* BaCd2 (Imma): DFT (r2SCAN) ħω_p 2.8 eV, rms Fermi velocity √⟨v_F²⟩ 0.41 ×10⁶ m/s, D(EF) including both spins 0.57 per eV per atom, electron-phonon coupling strength 0.51, transport EPC parameter 0.55, λtr-weighted median phonon energy 6.7 meV
* orthorhombic ZrGa2 (Cmmm): DFT (r2SCAN) ħω_p 4.2 eV, rms Fermi velocity √⟨v_F²⟩ 0.63 ×10⁶ m/s, logarithmic average phonon frequency ω_log 17 meV, ħω̄_2 19 meV, λ⟨ω²⟩ 110 meV², energy below which phonons contribute 50% of the EPC constant λ 17 meV
* hexagonal Y3Pd2AgIn3 (P-62m): DFT (r2SCAN) plasma frequency along the a axis 2.8 eV, Drude plasma energy ħω_p in the c direction 4.9 eV
* hexagonal YPt2In (P6_3/mmc): DFT (r2SCAN) plasma frequency along the a axis 5.1 eV, Drude plasma energy ħω_p in the c direction 4.2 eV
* hexagonal HoRu3B2 (P6/mmm): DFT (r2SCAN) plasma frequency along the a axis 4.0 eV, Drude plasma energy ħω_p in the c direction 5.6 eV
* trigonal RhGe4 (P3_121): DFT (r2SCAN) ħω_p 2.4 eV, rms Fermi velocity √⟨v_F²⟩ 0.35 ×10⁶ m/s, D(EF) including both spins 0.31 per eV per atom, electron-phonon coupling strength 0.59, transport EPC parameter 0.58, λtr-weighted median phonon energy 15 meV
* rhombohedral InSb2Te4 (R-3m): DFT (r2SCAN) ħω_p 2.5 eV, rms Fermi velocity √⟨v_F²⟩ 0.44 ×10⁶ m/s, D(EF) including both spins 0.42 per eV per atom, electron-phonon coupling strength 1.33, transport EPC parameter 1.38, λtr-weighted median phonon energy 6.4 meV
* hexagonal SrIn2 (P6_3/mmc): DFT (r2SCAN) plasma frequency along the a axis 1.8 eV, Drude plasma energy ħω_p in the c direction 1.1 eV
* Sc3Cu4Ge4 (Immm): DFT (r2SCAN) plasma frequency along the a axis 3.8 eV, plasma frequency along the b axis 3.1 eV, Drude plasma energy ħω_p in the c direction 2.4 eV
* monoclinic Sc3S4 (C2/m): DFT (r2SCAN) ħω_p 3.2 eV, rms Fermi velocity √⟨v_F²⟩ 0.51 ×10⁶ m/s, D(EF) including both spins 0.31 per eV per atom, electron-phonon coupling strength 0.27, transport EPC parameter 0.32, λtr-weighted median phonon energy 23 meV
* tetragonal Sm2InGe2 (P4/mbm): DFT (r2SCAN) ħω_p 3.5 eV, rms Fermi velocity √⟨v_F²⟩ 0.52 ×10⁶ m/s, logarithmic average phonon frequency ω_log 11 meV, ħω̄_2 14 meV, λ⟨ω²⟩ 100 meV², energy below which phonons contribute 50% of the EPC constant λ 12 meV
* NiP (Cmc21): DFT (r2SCAN) plasma frequency along the a axis 2.0 eV, plasma frequency along the b axis 2.1 eV, Drude plasma energy ħω_p in the c direction 3.7 eV
* zirconium sulfocarbide MAX phase: DFT (r2SCAN) ħω_p 3.3 eV, rms Fermi velocity √⟨v_F²⟩ 0.62 ×10⁶ m/s, logarithmic average phonon frequency ω_log 30 meV, ħω̄_2 39 meV, λ⟨ω²⟩ 240 meV², energy below which phonons contribute 50% of the EPC constant λ 28 meV
* C15 EuPt2: DFT (PBEsol) majority-spin plasma energy 2.7 eV, majority-spin density of states at the Fermi level 0.56 per eV per atom, majority-spin electron–phonon coupling constant λ 0.20, λtr (majority spin) 0.22, spin-resolved plasma frequency (minority channel) 3.3 eV, minority-spin density of states at the Fermi level 0.61 per eV per atom
* orthorhombic LaSn (Cmcm): PBEsol+SOC ħω_p 2.9 eV, rms Fermi velocity √⟨v_F²⟩ 0.35 ×10⁶ m/s, D(EF) including both spins 0.78 per eV per atom, electron-phonon coupling strength 0.30, transport EPC parameter 0.36, λtr-weighted median phonon energy 11 meV
* orthorhombic Y3Co3Si7 (Amm2): DFT (r2SCAN) ħω_p 3.4 eV, rms Fermi velocity √⟨v_F²⟩ 0.41 ×10⁶ m/s, logarithmic average phonon frequency ω_log 13 meV, ħω̄_2 21 meV, λ⟨ω²⟩ 370 meV², energy below which phonons contribute 50% of the EPC constant λ 12 meV
* D019 WIr3 (P6_3/mmc): DFT (r2SCAN) plasma frequency along the a axis 4.8 eV, Drude plasma energy ħω_p in the c direction 5.5 eV
* hexagonal Ni2ZrSb (P6_3/mmc): PBEsol+SOC ħω_p 3.1 eV, rms Fermi velocity √⟨v_F²⟩ 0.27 ×10⁶ m/s, D(EF) including both spins 0.75 per eV per atom, electron-phonon coupling strength 0.43, transport EPC parameter 0.47, λtr-weighted median phonon energy 16 meV
* tetragonal LaRh2Ga2 (P4/nmm): DFT (r2SCAN) plasma frequency along the a axis 4.3 eV, Drude plasma energy ħω_p in the c direction 2.7 eV
* BaMg2Au2 (I4/mmm): DFT (r2SCAN) ħω_p 4.7 eV, rms Fermi velocity √⟨v_F²⟩ 0.72 ×10⁶ m/s, D(EF) including both spins 0.41 per eV per atom, electron-phonon coupling strength 0.28, transport EPC parameter 0.28, λtr-weighted median phonon energy 8.1 meV
* Fe4Zn5 (I4/mmm): DFT (PBEsol) majority-spin plasma energy 4.6 eV, majority-spin density of states at the Fermi level 0.21 per eV per atom, majority-spin electron–phonon coupling constant λ 0.21, λtr (majority spin) 0.22, spin-resolved plasma frequency (minority channel) 2.0 eV, minority-spin density of states at the Fermi level 0.23 per eV per atom
* hexagonal YScZn2Sn2 (P6_3/mmc): DFT (r2SCAN) ħω_p 2.3 eV, rms Fermi velocity √⟨v_F²⟩ 0.53 ×10⁶ m/s, D(EF) including both spins 0.16 per eV per atom, electron-phonon coupling strength 0.12, transport EPC parameter 0.12, λtr-weighted median phonon energy 17 meV
* rhombohedral Y3Ag2Al7 (R-3m): DFT (r2SCAN) ħω_p 3.6 eV, rms Fermi velocity √⟨v_F²⟩ 0.53 ×10⁶ m/s, D(EF) including both spins 0.35 per eV per atom, electron-phonon coupling strength 0.24, transport EPC parameter 0.26, λtr-weighted median phonon energy 19 meV
* TiTe2 (R-3m): DFT (r2SCAN) ħω_p 2.4 eV, rms Fermi velocity √⟨v_F²⟩ 0.39 ×10⁶ m/s, D(EF) including both spins 0.45 per eV per atom, electron-phonon coupling strength 0.34, transport EPC parameter 0.54, λtr-weighted median phonon energy 14 meV
* TiSb2 (I4/mcm): DFT (r2SCAN) plasma frequency along the a axis 1.5 eV, Drude plasma energy ħω_p in the c direction 1.7 eV
* orthorhombic copper(II) sulphide: DFT (r2SCAN) ħω_p 3.4 eV, rms Fermi velocity √⟨v_F²⟩ 0.52 ×10⁶ m/s, D(EF) including both spins 0.28 per eV per atom, electron-phonon coupling strength 0.35, transport EPC parameter 0.35, λtr-weighted median phonon energy 7.1 meV [lab value: CuS (P63/mmc): plasma energy = 4.02 eV (nanostructure, Drude fit)]
* Hf2In5 (P4/mbm): DFT (r2SCAN) ħω_p 3.4 eV, rms Fermi velocity √⟨v_F²⟩ 0.49 ×10⁶ m/s, logarithmic average phonon frequency ω_log 12 meV, ħω̄_2 14 meV, λ⟨ω²⟩ 53 meV², energy below which phonons contribute 50% of the EPC constant λ 13 meV
* tetragonal BaAuSn3 (I4mm): PBEsol+SOC ħω_p 4.3 eV, rms Fermi velocity √⟨v_F²⟩ 0.89 ×10⁶ m/s, D(EF) including both spins 0.25 per eV per atom, electron-phonon coupling strength 0.33, transport EPC parameter 0.33, λtr-weighted median phonon energy 8.1 meV
* tetragonal Ir2ZrIn (I4/mmm): PBEsol+SOC ħω_p 5.0 eV, rms Fermi velocity √⟨v_F²⟩ 0.78 ×10⁶ m/s, D(EF) including both spins 0.27 per eV per atom, electron-phonon coupling strength 0.19, transport EPC parameter 0.21, λtr-weighted median phonon energy 13 meV
* PtGa (P213): PBEsol+SOC ħω_p 2.8 eV, rms Fermi velocity √⟨v_F²⟩ 0.46 ×10⁶ m/s, logarithmic average phonon frequency ω_log 12 meV, ħω̄_2 15 meV, λ⟨ω²⟩ 49 meV², energy below which phonons contribute 50% of the EPC constant λ 11 meV
* tetragonal Sr2CoOsO6 (I4/m): DFT (PBEsol) plasma frequency per spin channel 1.6 eV, density of states at the Fermi level per spin 0.24 per eV per atom, spin-resolved e–ph coupling parameter, either spin 0.33, transport electron-phonon coupling constant for each spin channel 0.43
* orthorhombic Ti3Se (Cmcm): DFT (r2SCAN) ħω_p 2.3 eV, rms Fermi velocity √⟨v_F²⟩ 0.22 ×10⁶ m/s, logarithmic average phonon frequency ω_log 21 meV, ħω̄_2 24 meV, λ⟨ω²⟩ 270 meV², energy below which phonons contribute 50% of the EPC constant λ 22 meV